{"formula": "HfSi3O8", "sg": "P2", "case": "+1.5% biaxial strain in the (001) plane", "xc": "DFT-PBE", "lattice constant a [Å]": 4.467, "lattice constant b [Å]": 5.224, "lattice constant c [Å]": 4.697, "density [g/cm³]": 5.933, "mean distance to the nearest neighbour [Å]": 1.803, "shortest distance from O to its first shell of neighbours [Å]": 1.717}
{"formula": "2H-aluminum nitride", "case": "-1.6% (0001) biaxial strain", "xc": "AM05", "lowest optical phonon at the zone centre (negative if imaginary) [cm⁻¹]": 225.8}
{"formula": "GeSi3O8", "sg": "C2", "case": "-0.8% uniaxial strain along [100]", "xc": "DFT (LDA)", "hole mass (harmonic mean over directions) [m_e]": 2.401}
{"formula": "ZrTa", "sg": "P-3m1", "xc": "rSCAN", "density of states within about 0.2 eV of the Fermi level [states/eV per atom]": 1.531, "mean Fermi velocity [10⁵ m/s]": 2.834}
{"formula": "HfMn6Sn6", "sg": "P6/mmm, hexagonal", "measured": "ordered moment 2.18 μB (for Mn, at 2 K, by neutron diffraction)", "xc": "DFT-PBEsol", "density of states within about 0.4 eV of the Fermi level [states/eV per atom]": 0.547, "spin polarisation near the Fermi level [%]": -2.52, "largest spin moment on one atom [μB]": 2.253}
{"formula": "cobalt", "sg": "Im-3m, cubic", "measured": "Co (P63/mmc): band gap 0 eV (a metal, no gap)", "xc": "revPBE", "calculated band gap [eV]": 0.0}
{"formula": "Ru2Co2CuAl3", "sg": "P2/m, monoclinic", "case": "+3% biaxial (001) strain at constant perpendicular cell length", "xc": "DFT (LDA)", "density of states within about 0.2 eV of the Fermi level [states/eV per atom]": 1.098}
{"formula": "ordered SrTi0.5Hf0.5O3", "sg": "Amm2, orthorhombic", "xc": "DFT-PBE", "lattice constant a [Å]": 8.001, "lattice constant b [Å]": 5.765, "lattice constant c [Å]": 5.820, "density [g/cm³]": 6.156, "mean distance to the nearest neighbour [Å]": 2.087, "shortest distance from Sr to its first shell of neighbours [Å]": 2.667}
{"formula": "AlPO4", "sg": "I-4", "case": "-0.75% biaxial strain in the (001) plane", "xc": "optB88-vdW", "hole mass (harmonic mean over directions) [m_e]": 4.995}
{"formula": "ordered AlSb0.25As0.75", "sg": "P-43m, cubic", "xc": "DFT-r2SCAN", "remark": "doubtful", "mean electronic relative permittivity": 8.856}
{"formula": "ordered Mg0.5Zn0.5O", "sg": "R3m, rhombohedral", "case": "+1% (0001) biaxial strain", "xc": "WC", "volume [Å³/atom]": 12}
{"formula": "ordered AlP0.25As0.75", "sg": "Amm2, orthorhombic", "xc": "DFT-PBEsol", "volume [Å³/atom]": 22}
{"formula": "LiBGeO4", "sg": "I-4, tetragonal", "case": "+2.4% (001) biaxial strain", "xc": "r2SCAN+D3(BJ)", "remark": "doubtful", "hole mass (harmonic mean over directions) [m_e]": 4.141}
{"formula": "Ga4AlBN6", "sg": "P3m1", "xc": "PBE0@PBE", "calculated band gap [eV]": 4.5}
{"formula": "rock-salt barium telluride", "sg": "Fm-3m, cubic", "case": "uniaxial [001] strain of +2.4%", "xc": "GW (G0W0 from PBE)", "calculated band gap [eV]": 2.5}
{"formula": "indium monosulfide", "sg": "Pnnm, orthorhombic", "case": "applied [100]–[001] shear of +3%", "xc": "DFT-r2SCAN", "mean distance to the nearest neighbour [Å]": 2.525, "shortest distance from In to its first shell of neighbours [Å]": 2.525, "longest distance from In to its first shell of neighbours [Å]": 2.800}
{"formula": "Nb2Se5", "sg": "I4/mmm", "xc": "AM05", "volume [Å³/atom]": 40}
{"formula": "ReFe2Si", "sg": "Fm-3m, cubic", "xc": "DFT-r2SCAN", "remark": "doubtful: it includes the strain energy of another functional's geometry", "formation energy [eV/atom]": 0.1}
{"formula": "TiMoS4", "sg": "Pm, monoclinic", "xc": "PBE+D3(BJ)", "density [g/cm³]": 4.346, "mean distance to the nearest neighbour [Å]": 2.398, "lattice constant a [Å]": 5.633, "lattice constant b [Å]": 3.200, "lattice constant c [Å]": 6.056, "β of the conventional cell [°]": 107.8}
{"formula": "Sn2Hf3Ge5", "sg": "R3m, rhombohedral", "xc": "DFT-PBEsol", "density [g/cm³]": 6.732, "mean distance to the nearest neighbour [Å]": 2.622, "lattice constant a [Å]": 4.309, "lattice constant c [Å]": 52.28, "mean distance from the Hf site to its 4 nearest neighbours [Å]": 2.613}
{"formula": "lithium hydrosulfide", "sg": "Ama2, orthorhombic", "measured": "volume 15.90 Å³/atom (diffraction)", "xc": "AM05", "volume [Å³/atom]": 16}
{"formula": "ZnMn2O4", "sg": "I41/amd", "case": "+1.2% uniaxial strain along [001]", "xc": "DFT-PBEsol", "remark": "not the ground state", "largest spin moment on one atom [μB]": 3.616, "energy relative to the unstrained cell [meV/atom]": 0.463, "uniaxial stress, positive in tension [GPa]": 1.337}
{"formula": "Pb2BiNbO6", "sg": "P4/mmm, tetragonal", "case": "keeping the Ba2BiNbO6 lattice", "xc": "vdW-DF-C09", "calculated band gap [eV]": 0.0}
{"formula": "zinc-blende ZnSe", "sg": "F-43m", "case": "+1% biaxial strain in the (001) plane, other dimensions held", "measured": "unstrained ZnSe (sphalerite, F-43m): band gap 2.58 eV (at Γ)", "xc": "PBEsol0", "calculated band gap [eV]": 2.4}